Simulation summary

Calculations on PdGeSe4 (P2/m) with rev-vdW-DF2 yield a volume per atom of 22.1 Å³ per atom.
Calculations on rhombohedral SrGeF<sub>6</sub> (R-3) with LDA (remark: doubtful: it relaxed to a cell whose proportions differ from the given one's by over 8%) yield a volume per atom of 12.8 Å³ per atom.
With r²SCAN, we obtain for rhombohedral Rb<sub>2</sub>KHg<sub>3</sub>Bi<sub>2</sub> (R-3m) a volume per atom of 36.6 Å³ per atom.
With GFN1-xTB (tight binding), we obtain for TaW3Se8 (P-6m2) (+1% uniaxial strain along [11-20]) a volume per atom of 18.8 Å³ per atom.
Calculations on PbZnTe2 (R3m) (+1% biaxial strain in the (0001) plane) with rVV10 yield a volume per atom of 36.1 Å³ per atom.
Calculations on orthorhombic Pb<sub>4</sub>SnSe<sub>2</sub>Te<sub>3</sub> (Imm2) ((010) plane strained biaxially by +1.5%) with r²SCAN yield a volume per atom of 33.2 Å³ per atom.
With MACE-MPA-0 (machine-learned potential), we obtain for rhombohedral B<sub>13</sub>N<sub>2</sub> (R-3m) a volume per atom of 7.1 Å³ per atom. In experiments on it, the volume is 7.00 Å³/atom (297 K, diffraction).
With GGA-PBEsol, we obtain for tetragonal Ni<sub>8</sub>Zn (I4/mmm) (-2% strain applied along the [110] axis) a volume per atom of 10.5 Å³ per atom.
Calculations on trigonal CdHg<sub>2</sub>ZnS<sub>4</sub> (P3m1) with HSE03 yield a volume per atom of 24.5 Å³ per atom.
Calculations on tetragonal HfSiSe (P4/nmm) with GGA-PBEsol yield a volume per atom of 17.6 Å³ per atom. When it is measured, the volume is 18.27 Å³/atom (diffraction).
Calculations on trigonal La<sub>2</sub>STeH<sub>2</sub> (P-3m1) (+3% strain applied along the [1-100] axis) with r²SCAN yield a volume per atom of 20.8 Å³ per atom.
Calculations on TlSe-type InGaSe<sub>2</sub> (I4/mcm) with optPBE-vdW yield a volume per atom of 27.1 Å³ per atom.
Calculations on URb₂Br₆ (Fm3̄m) with HSE yield a volume per atom of 38.7 Å³ per atom.
With GGA-PBEsol, we obtain for tetragonal BaMnSb<sub>2</sub> (P4/nmm) a volume per atom of 28.8 Å³ per atom. Measurements on BaMnSb2 (I4/mmm) find a volume of 31.22 Å³/atom (diffraction).
Calculations on orthorhombic Li<sub>3</sub>TaO<sub>4</sub> (Pmn2<sub>1</sub>) with GGA-PBEsol yield a volume per atom of 11.1 Å³ per atom. In the lab, Li3TaO4 (C2/c) shows a volume of 9.39 Å³/atom (diffraction).
With GGA-PBEsol, we obtain for rhombohedral ZnInF<sub>6</sub> (R-3) (+2.4% strain applied along the [0001] axis) a volume per atom of 13.4 Å³ per atom.
Calculations on trigonal AgLi<sub>2</sub>IrH<sub>6</sub> (P-3m1) with HSE yield a volume per atom of 10.8 Å³ per atom.
Calculations on orthorhombic Ta<sub>3</sub>N<sub>5</sub> (Cmcm) with PET-OMat-S+D3(BJ) (machine-learned potential) yield a volume per atom of 12.8 Å³ per atom. Measurements on Ta3N5 (Cmcm) find a volume of 12.82 Å³/atom (diffraction).
Calculations on GeGaF5 (C2/c) with GGA-PBEsol yield a volume per atom of 13.6 Å³ per atom.
With r²SCAN, we obtain for trigonal GaAl<sub>3</sub>P<sub>3</sub>As (P3m1) a volume per atom of 21.0 Å³ per atom.
Calculations on orthorhombic CaCu<sub>2</sub>TiS<sub>4</sub> (I222) (under 3 GPa pressure) with GGA-PBEsol yield a volume per atom of 17.7 Å³ per atom.
With GGA-PBEsol, we obtain for monoclinic Hf<sub>5</sub>VC<sub>6</sub> (C2/m) a volume per atom of 11.7 Å³ per atom.
Calculations on orthorhombic Pb<sub>3</sub>S<sub>2</sub>Te (Immm) with GGA-PBEsol yield a volume per atom of 28.3 Å³ per atom.
With GGA-PBEsol, we obtain for cubic KNbO<sub>3</sub> (under 16 GPa pressure) a volume per atom of 11.8 Å³ per atom. As measured, KNbO3 (P4mm) at ambient pressure has a volume of 12.98 Å³/atom (diffraction).
Calculations on monoclinic CaAu<sub>2</sub>GeS<sub>2</sub>Se<sub>2</sub> (C2) ((100) plane strained biaxially by -1.2%) with MACE-MPA-0+D3(BJ) (machine-learned potential) yield a volume per atom of 24.2 Å³ per atom.
Calculations on monoclinic Ge<sub>2</sub>SSe<sub>3</sub> (Cm) with rVV10 yield a volume per atom of 28.6 Å³ per atom.
With HSE, we obtain for monoclinic Y<sub>5</sub>O<sub>7</sub> (C2/m) (+1.5% strain applied along the [010] axis) a volume per atom of 13.7 Å³ per atom.
Calculations on Mg2SnSe4 (I-42m) with GGA-PBEsol yield a volume per atom of 28.2 Å³ per atom.
With PET-MAD-S 1.6 (machine-learned potential), we obtain for TaRu2 (P6422) (at 6 GPa) a volume per atom of 15.0 Å³ per atom.
With rev-vdW-DF2, we obtain for Sb2Ga2Se3Te3 (R3m) a volume per atom of 27.1 Å³ per atom.
With GGA-PBEsol, we obtain for CoCuP (F-43m) a volume per atom of 12.0 Å³ per atom.
With PET-OMAD-S (machine-learned potential), we obtain for rhombohedral MoAl<sub>5</sub> (R-3c) a volume per atom of 15.2 Å³ per atom. In the lab, it shows a volume of 15.47 Å³/atom (diffraction).